{"compound": "rhombohedral GePb5C2", "space_group": "R3m, No. 160", "method": "DFT-PBEsol", "density ρ [g cm⁻³]": 9.485, "average nearest-neighbour interatomic distance [Å]": 2.481, "lattice parameter a [Å]": 3.674, "lattice parameter c [Å]": 50.90, "average Pb-site bond length (first coordination sphere) [Å]": 2.899}
{"compound": "AlN", "space_group": "Fm-3m", "method": "DFT-PBE", "density ρ [g cm⁻³]": 4.015, "average nearest-neighbour interatomic distance [Å]": 2.039, "lattice parameter a [Å]": 4.078, "Al-site bond length averaged over the 6 nearest neighbours [Å]": 2.039, "expt.": "a = 4.04 Å (rocksalt); AlN (wurtzite, P63mc): density = 3.3 g/cm³ (298 K)"}
{"compound": "tetragonal Sr2ZrMoO6", "space_group": "P4/mmm, No. 123", "method": "DFT-PBEsol", "density ρ [g cm⁻³]": 5.778, "average nearest-neighbour interatomic distance [Å]": 2.173, "lattice parameter a [Å]": 4.022, "lattice parameter c [Å]": 8.144, "Mo-site bond length averaged over the 6 nearest neighbours [Å]": 2.007}
{"compound": "monoclinic Li4Mg2SiGeO8", "space_group": "Pm, No. 6", "method": "DFT-PBEsol", "density ρ [g cm⁻³]": 3.024, "average nearest-neighbour interatomic distance [Å]": 1.797, "lattice parameter a [Å]": 4.942, "lattice parameter b [Å]": 6.239, "lattice parameter c [Å]": 5.433, "lattice angle β of the conventional cell [degrees]": 90.08}
{"compound": "tetragonal Cu2TlSe2", "space_group": "I4/mmm, No. 139", "method": "DFT-r2SCAN", "density ρ [g cm⁻³]": 7.645, "average nearest-neighbour interatomic distance [Å]": 2.645, "lattice parameter a [Å]": 3.857, "lattice parameter c [Å]": 14.29, "Se-site bond length averaged over the 4 nearest neighbours [Å]": 2.452, "expt.": "a = 3.852 Å (X-ray diffraction)"}
{"compound": "tetragonal CeCo2SnGe", "space_group": "I4mm, No. 107", "method": "DFT-PBE", "density ρ [g cm⁻³]": 8.137, "average nearest-neighbour interatomic distance [Å]": 2.522, "lattice parameter a [Å]": 4.204, "lattice parameter c [Å]": 10.38, "Ce-site bond length averaged over the 12 nearest neighbours [Å]": 3.215}
{"compound": "spinel MgIn2Se4", "method": "PBE+D3(BJ)", "density ρ [g cm⁻³]": 5.239, "average nearest-neighbour interatomic distance [Å]": 2.627, "lattice parameter a [Å]": 11.30, "minimum distance from In to any other atom [Å]": 2.754}
{"compound": "cubic Ba2ZrTiO6", "space_group": "Fm-3m, No. 225", "method": "DFT-PBEsol", "density ρ [g cm⁻³]": 6.273, "average nearest-neighbour interatomic distance [Å]": 2.169, "lattice parameter a [Å]": 8.142, "Ba-site bond length averaged over the 4 nearest neighbours [Å]": 2.879}